First-principles data

Mg₃Cd₃Zn₂S₈ in P4̄, No. 81, Li(Mg) center (site 1 of 2), on 1 of 6 sublattice sites / MS1 / calculated max. energy gap near EF 2.720 eV / calculated E_gap (HOMO-LUMO) 0.000 eV
tetragonal zircon BiVO₄ in I4₁/amd, No. 141, Hf(Bi) center, on 1 of 6 sublattice sites / TPSSh / calculated max. energy gap near EF 2.596 eV / calculated E_gap (HOMO-LUMO) 0.310 eV / total spin magnetic moment of the cell 1 μB / highest spin moment of any atom 0.436 μB
MgHg₂S₃ in Cmc2₁, No. 36, P(S) center (next to 3 Hg and 1 Mg), on 1 of 18 sublattice sites / HSE06 (remark: doubtful: a missing or small moment may come from starting with too little spin, or none) / calculated max. energy gap near EF 1.428 eV / calculated E_gap (HOMO-LUMO) 0.000 eV
Zn₃Ta₂O₈ in C2/c, No. 15, Hg(Zn) center (site 2 of 2), on 1 of 6 sublattice sites / r2SCAN+D3(BJ)-ATM / calculated max. energy gap near EF 3.419 eV / calculated E_gap (HOMO-LUMO) 3.419 eV [expt.: undoped Zn3Ta2O8 (C2/c): band gap 4.5 eV (powder, UV-Vis diffuse reflectance)]